DFT results

1. TiV2Mo9 [No. 71]: PET-MAD-S 1.6 (machine-learned potential) heat of formation -0.13 eV per atom
2. ordered PbS0.4Se0.4Te0.2 [No. 160]: DFT (LDA) (remark: doubtful: it includes the strain energy of another functional's geometry) heat of formation -0.58 eV per atom
3. Ca2ScTaO6 [No. 123]: DFT-r2SCAN heat of formation -3.36 eV per atom
4. Ba3SrTa2S9 [No. 164]: DFT-r2SCAN heat of formation -1.83 eV per atom
5. Zr4InN2S [No. 187]: DFT-PBEsol heat of formation -1.53 eV per atom
6. Ti2ZrNi [No. 123]: vdW-DF-cx heat of formation -0.19 eV per atom
7. LaPt4Al3 [No. 166]: r2SCAN+SOC (remark: doubtful: it includes the strain energy of another functional's geometry) heat of formation -1.14 eV per atom
8. Na2CuSiS2Se2 [No. 42]: DFT-HSE06 heat of formation -0.70 eV per atom
9. 2H-tungsten diselenide [No. 194]: r2SCAN+D3(BJ)-ATM heat of formation -0.62 eV per atom; vs experiment: formation enthalpy -190 kJ/mol, or -0.64 eV per atom (at 298 K)
10. CsVN2 [Fd-3m]: PBEsol+SOC heat of formation -0.86 eV per atom
11. ordered ZnSe0.25Te0.75 [No. 38]: PET-OMAD-S (machine-learned potential) heat of formation -0.45 eV per atom
12. GeNbSi2C3Sn [Cm]: r2SCAN+SOC heat of formation 0.33 eV per atom
13. InAl2P2Sb [No. 119]: DFT-PBEsol heat of formation -0.26 eV per atom
14. KLaZr2O6 [No. 123]: SCAN (remark: doubtful: it includes the strain energy of another functional's geometry) heat of formation -3.58 eV per atom
15. HfGeS2 [R-3m]: SOGGA heat of formation -0.95 eV per atom
16. ordered Cs0.5Rb0.5NaSe [No. 99]: DFT-r2SCAN heat of formation -1.31 eV per atom
17. wolframite-type gallium niobate: DFT-r2SCAN heat of formation -2.57 eV per atom
18. ZrTaSi [No. 129]: DFT-PBEsol heat of formation -0.76 eV per atom
19. ordered Hg0.5Zn0.5S0.75Te0.25 [No. 156]: DFT (LDA) heat of formation -0.43 eV per atom
20. SnGeSi [No. 156]: DFT-r2SCAN heat of formation 0.10 eV per atom
21. PbGeSTe [No. 8]: PET-MAD-S 1.6 (machine-learned potential) heat of formation -0.32 eV per atom
22. SrCu2Ga [C2/m]: DFT (LDA) heat of formation -0.26 eV per atom
23. SrCaAsCl [No. 160]: DFT-PBEsol heat of formation -1.68 eV per atom
24. BaSr2CaTe4 [Cmmm]: BLYP heat of formation -1.85 eV per atom
25. CuInBr4 [No. 82]: PET-OMAD-S+D3(BJ) (machine-learned potential) heat of formation -0.80 eV per atom
26. CaCu2Si2N [No. 139]: DFT-r2SCAN heat of formation -0.53 eV per atom
27. Ta2Zr2MoP5 [P-6m2]: PET-OMat-S (machine-learned potential) heat of formation -0.96 eV per atom
28. AlMo5 [No. 65]: SevenNet-l3i5 (machine-learned potential) heat of formation -0.08 eV per atom
29. Ni2PtMn [No. 123]: SOGGA heat of formation -0.20 eV per atom
30. MgTiRhAl [No. 216]: DFT (LDA) heat of formation -0.58 eV per atom
31. ordered AgIn0.5Al0.5TeSe [No. 1]: DFT (LDA) (remark: doubtful: it includes the strain energy of another functional's geometry) heat of formation -0.32 eV per atom
32. SrCuF4 [I4/mcm]: DFT-HSE06 heat of formation -2.99 eV per atom